Computed values

Task: estimate the r2SCAN+SOC result for WC-type zirconium monosulfide (+2% (101̄0) biaxial strain).
Answer: cell volume per atom 18.3 Å3/atom
Experiment gives unstrained ZrS (P4/nmm) a volume of 19.88 Å³/atom (diffraction).

Q: What does HSE give for SrHgSn (P6₃mc, #186) (+1% uniaxial strain parallel to [0001])?
A: The cell volume per atom is 29.3 Å3/atom.

Task: estimate the r2SCAN+SOC result for Li₂RaGeSe₄ (I4̄2m, #121).
Answer: cell volume per atom 26.9 Å3/atom

Task: estimate the PET-OMAD-S (machine-learned potential) result for Ti₄Ru₃Al (P4/mmm, #123).
Answer: cell volume per atom 14.5 Å3/atom

Q: What does GGA-PBEsol give for WAl₂ (Cmcm, #63)?
A: The cell volume per atom is 14.9 Å3/atom.

Task: estimate the optB88-vdW result for Rb₂Li₂SnO₄ (C2/m, #12).
Answer: cell volume per atom 14.2 Å3/atom

Q: What does mBEEF give for Ca₂BiSbO₆ (R3̄, #148)?
A: The cell volume per atom is 14.3 Å3/atom.

Task: estimate the PET-OMat-S+D3(BJ) (machine-learned potential) result for HfSnSSe3 (P3m1) (at 4 GPa).
Answer: cell volume per atom 22.1 Å3/atom

Task: estimate the LDA result for ScZr₂ZnN (P4/mmm, #123).
Answer: cell volume per atom 16.3 Å3/atom

Q: What does LDA give for HfRu2Ti (P4/mmm)?
A: The cell volume per atom is 15.0 Å3/atom.

Q: What does AM05 give for Y₂FeZnC (P4/mmm, #123) (+3.6% uniaxial strain parallel to [110])?
A: The cell volume per atom is 17.6 Å3/atom.

Task: estimate the GGA-PBEsol result for K₄H₄TeSSe₂ (Cm, #8).
Answer: cell volume per atom 25.5 Å3/atom

Q: What does HISS give for vacancy-ordered double perovskite cesium hexachlorohafnate?
A: The cell volume per atom is 32.8 Å3/atom.

Q: What does HSE give for NiAs-type aluminium arsenide (P6₃/mmc, #194) (+2.4% (0001) biaxial strain)?
A: The cell volume per atom is 18.6 Å3/atom.
When unstrained AlAs (F-43m) is measured, the volume is 22.67 Å³/atom (diffraction).

Task: estimate the r²SCAN result for NbPtAl₂ (Cmmm, #65).
Answer: cell volume per atom 15.5 Å3/atom

Q: What does GGA-PBEsol give for Ba₃Sc₄O₉ (R3̄, #148) (+3% (112̄0) biaxial strain)?
A: The cell volume per atom is 14.7 Å3/atom.

Task: estimate the vdW-DF-cx result for BaLaS₂F (P4/nmm, #129).
Answer: cell volume per atom 25.3 Å3/atom

Q: What does PET-MAD-S 1.6+D3(BJ) (machine-learned potential) give for InGaAl4P2As4 (Cm) (+2% biaxial strain in the (100) plane)?
A: The cell volume per atom is 23.2 Å3/atom.

Q: What does SCAN+rVV10 give for SnWMoS₆ (Cm, #8)?
A: The cell volume per atom is 19.7 Å3/atom.

Task: estimate the GGA-PBEsol result for V₃Zn₆AlGa₂ (C2/m, #12).
Answer: cell volume per atom 13.5 Å3/atom

Task: estimate the PET-MAD-S 1.6 (machine-learned potential) result for MgSn5 (P-62m) (+1.5% uniaxial strain along [0001]).
Answer: cell volume per atom 26.1 Å3/atom

Q: What does r²SCAN give for ruthenium metal (Fmm2, #42)?
A: The cell volume per atom is 13.7 Å3/atom.
Experimentally, Ru (P63/mmc) has a volume of 13.57 Å³/atom (diffraction).

Q: What does GGA-PBEsol give for SrCd (Pm3̄m, #221)?
A: The cell volume per atom is 31.4 Å3/atom.
In experiments on SrCd (Pm-3m), the volume is 32.07 Å³/atom (diffraction).

Q: What does GGA-PBEsol give for AlB₂N₃ (Cmc2₁, #36) (at 8 GPa)?
A: The cell volume per atom is 7.0 Å3/atom.